Simulation summary

PET-MAD-S 1.6 (machine-learned potential) run on LaSc2AlN4 (space group No. 119) (remark: without LO-TO splitting) finished: maximum zone-center phonon frequency (no LO-TO splitting) = 633 cm^-1
SCAN run on simple cubic germanium (space group No. 221) finished: cell volume per atom = 19.2 Å³/atom; vs observed: Ge (Fd-3m): volume 22.64 Å³/atom (298 K, diffraction)
SCAN run on SiPt (space group No. 119) finished: density of states within about 0.2 eV of the Fermi energy = 0.416 states/eV per atom, mean Fermi speed = 8.170 10⁵ m/s
GGA-PBEsol run on VFeCl6, atomically thin sheet finished: mean NN distance = 2.329 angstrom, thickness excluding van der Waals radii = 2.696 angstrom, average distance from the Cl site to its 2 nearest neighbors = 2.351 angstrom